{"formula": "L12-ordered Fe₃Pt", "xc": "revPBE", "lattice constant a [Å]": 3.765, "experiment": "a = 3.73 Å (diffraction)"}
{"formula": "delta-NaAsSe₂", "xc": "vdW-DF3-opt2", "lattice constant a [Å]": 5.805, "lattice constant b [Å]": 24.035, "lattice parameter c [Å]": 11.786, "experiment": "a = 5.83, b = 24.27, c = 11.82 Å (diffraction, on the paper's own axes)"}
{"formula": "Na2SiO3", "sg": "Cmc21", "xc": "LDA", "lattice constant a [Å]": 10.376, "lattice constant b [Å]": 5.986, "lattice parameter c [Å]": 4.726, "experiment": "a = 10.43, b = 6.02, c = 4.81 Å (diffraction, on the paper's own axes)"}
{"formula": "niobium iron antimonide half-Heusler", "xc": "optB86b-vdW", "B_0 [GPa]": 175}
{"formula": "layered LiVO₂", "xc": "r2SCANh", "calculated electronic band gap [eV]": 1.70}
{"formula": "SmCrO₃ (samarium chromite)", "sg": "Pnma", "xc": "PBE", "remark": "4f moments left out", "spin moment per Cr atom [μ_B]": 2.25}
{"formula": "sanmartinite (zinc tungstate)", "xc": "optB86b-vdW", "lattice constant a [Å]": 4.687, "lattice constant b [Å]": 5.748, "lattice parameter c [Å]": 4.937, "unit-cell angle β [deg]": 90.59, "experiment": "a = 4.698, b = 5.722, c = 4.928 Å (powder XRD, on the paper's own axes)"}
{"formula": "seligmannite PbCuAsS₃", "xc": "PBE", "lattice constant a [Å]": 7.693, "lattice constant b [Å]": 8.211, "lattice parameter c [Å]": 9.075, "experiment": "a = 7.634 Å (X-ray back-reflection, on the paper's own axes)"}
{"formula": "rocksalt strontium telluride", "sg": "Fm-3m", "xc": "vdW-DF3-opt2", "C33 [GPa]": 88.4, "C44 [GPa]": 15.1, "C66 [GPa]": 15.1}
{"formula": "NaYTe₄O₁₀", "sg": "P4₂/nbc", "xc": "r2SCANh", "calculated electronic band gap [eV]": 4.51}
{"formula": "sillenite Bi₁₂GeO₂₀", "xc": "r²SCAN", "high-frequency dielectric constant": 5.68}
{"formula": "L12 uranium trialuminide", "xc": "vdW-DF3-opt2", "average volume per atom [Å³ per atom]": 19.3, "experiment": "volume = 19.23 Å³/atom (diffraction)"}
{"formula": "HfRh₃", "sg": "Pm-3m", "xc": "r2SCANh", "T_D [K]": 429, "experiment": "Debye temperature = 400 K (Cu3Au type, calorimetric, annealed 3 h at 1700 °C, low-temperature specific heat)"}
{"formula": "Zr₅Ge₃", "sg": "P6₃/mcm", "xc": "PBE0", "total magnetic moment per atom [μB per atom]": 0.00}
{"formula": "GdPd", "sg": "Cmcm", "xc": "vdW-DF3-opt2", "average volume per atom [Å³ per atom]": 22.6, "experiment": "volume = 22.41 Å³/atom (diffraction)"}
{"formula": "C15 YIr₂", "xc": "PBE+D3", "average volume per atom [Å³ per atom]": 17.7, "experiment": "volume = 17.75 Å³/atom (diffraction)"}
{"formula": "Sr2CuO2Cl2", "sg": "I4/mmm", "xc": "LDA", "lattice constant a [Å]": 3.876, "lattice parameter c [Å]": 15.252, "experiment": "a = 3.97 Å"}
{"formula": "antifluorite potassium selenide", "case": "lattice parameters and atomic positions from r2SCAN+rVV10", "xc": "HISS", "calculated minimum direct energy gap [eV]": 3.54}
{"formula": "GdScO3", "sg": "Pnma", "xc": "r2SCAN0", "remark": "in its own antiferromagnetic order", "total magnetic moment per atom [μB per atom]": 0.00}
{"formula": "rocksalt cerium nitride", "xc": "BLYP", "lattice constant a [Å]": 5.147, "experiment": "a = 5.01 Å (NaCl type, structure type probable)"}
{"formula": "Zr₂InC MAX phase", "xc": "vdW-DF3-opt2", "average volume per atom [Å³ per atom]": 18.2}
{"formula": "K₂CuNbS₄", "sg": "Fddd", "xc": "PBE0", "formation energy from the elements [eV atom⁻¹]": -1.20}
{"formula": "Ta₄AlC₃ MAX phase", "xc": "HSE06", "modulus of elasticity in shear (isotropic) [GPa]": 167, "isotropic Young's modulus [GPa]": 410, "orientation-averaged Poisson's ratio": 0.231, "C11 [GPa]": 483, "C12 [GPa]": 161, "C13 [GPa]": 153, "experiment": "shear modulus = 132 GPa (β, 413 MAX phase), Young's modulus = 324 GPa (β, 413 MAX phase), Poisson's ratio = 0.23 (β)"}
{"formula": "CsCl-type ScAl", "xc": "r²SCAN", "average volume per atom [Å³ per atom]": 19.1}
{"formula": "MgCr2O4", "sg": "Fd-3m", "xc": "PBEsol", "lattice constant a [Å]": 8.294, "experiment": "a = 8.333 Å (picrochromite, spinel, 299 K, X-ray diffraction)"}
{"formula": "Mn₂Al₃Si₃O₁₁(OH)₃", "sg": "P2₁/m", "xc": "revPBE+D3", "remark": "D3 may have made this false", "modulus of elasticity in shear (isotropic) [GPa]": 79.0, "isotropic Young's modulus [GPa]": 199, "orientation-averaged Poisson's ratio": 0.259, "C11 [GPa]": 224, "C12 [GPa]": 89.2, "C13 [GPa]": 81.3}
{"formula": "cubic magnesium silicide", "xc": "B3LYP", "average volume per atom [Å³ per atom]": 21.5, "experiment": "volume = 21.34 Å³/atom (diffraction)"}
{"formula": "Heusler Pd₂HfIn", "xc": "PBE", "formation energy from the elements [eV atom⁻¹]": -0.68}
{"formula": "α-vanadium pentoxide", "sg": "Pmmn", "case": "lattice parameters and atomic positions from r2SCAN+rVV10", "xc": "r2SCAN+rVV10 with independent particles and HSE06's gap, where absorption reaches 1 per μm", "remark": "by direct transitions alone, 0.53 eV above the indirect gap", "calculated optical bandgap [eV]": 3.80, "experiment": "optical gap = 2.2 eV (orthorhombic, single crystal, optical absorption edge)"}
{"formula": "MnP-type palladium monogermanide", "xc": "HSE06", "lattice constant a [Å]": 5.811, "lattice constant b [Å]": 3.446, "lattice parameter c [Å]": 6.364, "experiment": "a = 5.8, b = 3.5 Å (powder, X-ray diffraction, on the paper's own axes)"}
{"formula": "chalcopyrite cadmium silicon arsenide", "xc": "rVV10", "average volume per atom [Å³ per atom]": 25.1}
{"formula": "γ-tungsten trioxide", "xc": "MS2", "formation energy from the elements [eV atom⁻¹]": -2.13, "experiment": "formation enthalpy = -842.7 kJ/mol, or -2.184 eV/atom (monoclinic, 298 K)"}